Simulation summary

B1 N6 Sc4 Y1 [#10] by PBEsol => V/N 11.1 A^3/atom
La2Pt [R-3m] by PBEsol => lowest optical-branch frequency at the BZ center (negative for an imaginary mode) 89.80 cm⁻¹
NaCl-type InTe, under 1.5 GPa pressure by PET-MAD-S 1.6 (machine-learned potential) => V/N 29.2 A^3/atom [measured: InTe (Fm-3m) at ambient pressure: volume = 29.22 Å³/atom (diffraction)]
Bi1 Cs1 K1 La1 Se4 [#10] by mBEEF => V/N 34.3 A^3/atom
UCuP2 [P4/nmm] by r²SCAN (remark: doubtful) => lowest optical-branch frequency at the BZ center (negative for an imaginary mode) 68.17 cm⁻¹
Mn4Hg2SeTe5 [Cm] by r²SCAN => formation energy per atom -0.47 eV/atom
Y2GaAl4Si (yttrium gallium aluminum silicide) [#38], -1.5% biaxial strain parallel to (001) by r²SCAN (remark: doubtful) => E_strain 2.151 meV/atom
Yb2PdAuSb2 (ytterbium palladium gold antimonide) [#115] by r²SCAN => bulk elastic modulus 78 GPa
InGaAlN3 (indium gallium aluminum nitride) [#156] by r²SCAN (remark: without LO-TO splitting) => highest phonon wavenumber at q = 0 (without LO–TO splitting) 764 cm⁻¹
H4SnNI3 [R3] by LAK => directionally averaged hole effective mass (harmonic mean) 0.616 m_e
V3Mn4Si (vanadium manganese silicide) [#166] by PBEsol => formation energy per atom -0.47 eV/atom
La3NbO7 (lanthanum niobium oxide) [#63], [010] axis strained uniaxially by +1.6% by PBEsol => V/N 14.7 A^3/atom [measured: unstrained La3NbO7 (Cmcm): volume = 15.01 Å³/atom (diffraction)]
Na2HgMnCl6 [R3] by vdW-DF-cx => magnetization M 0.50 μB per atom
Al2 Ge1 Sb2 Sn1 Te8 [#6] by r2SCAN+rVV10 => ρ_calc 5.908 g/cm3, average nearest-neighbour interatomic distance 2.855 Å, a 7.465 Å, length of lattice vector b 4.117 Å, lattice parameter c 14.11 Å, lattice parameter β (conventional cell) 101.9 deg
SnGeSi6 [I-4], -1.2% biaxial strain in the (100) plane by PBEsol (remark: doubtful: the gap is so narrow that the bands may be inverted) => electron effective mass 0.26 m_e
As1 P3 Sc8 Se4 [#166] by r²SCAN => calculated Eg 0.00 eV
intermetallic Ni7Ga [#139] by HSEsol => calculated Eg 0.00 eV
intermetallic AlGaSnBi2 [#119] by PET-OMat-S (machine-learned potential) => V/N 26.7 A^3/atom
F6 Li1 P1 Rb2 [#225] by PBEsol => ν_VRH 0.301, speed of sound (longitudinal, polycrystalline) 4.336 km s⁻¹, shear sound speed (polycrystalline) 2.312 km s⁻¹, Debye temperature derived from elastic moduli 318.6 K
intermetallic Ti3Cu5Al2 [#123] by EAM (force field) (remark: without LO-TO splitting) => highest phonon wavenumber at q = 0 (without LO–TO splitting) 279 cm⁻¹
Fe2Co2Pd3 [R3m], +2.4% biaxial strain in the (0001) plane by MACE-MPA-0 (machine-learned potential) => E_strain 12.14 meV/atom, ⟨σ∥⟩ (tension positive) 5.669 GPa
HfW2C2 (hafnium tungsten carbide) [#166] by MACE-MPA-0 (machine-learned potential) (remark: without LO-TO splitting) => highest phonon wavenumber at q = 0 (without LO–TO splitting) 573 cm⁻¹
Br2 Co1 Cu1 I2 [#1] by LDA (remark: doubtful: it includes the strain energy of another functional's geometry) => formation energy per atom -0.41 eV/atom
intermetallic V6MnCo [#65], P4/mmm site ordering by r2SCAN+rVV10 => D(E) averaged from about 0.4 eV below to about 0.4 eV above EF 0.828 states/eV per atom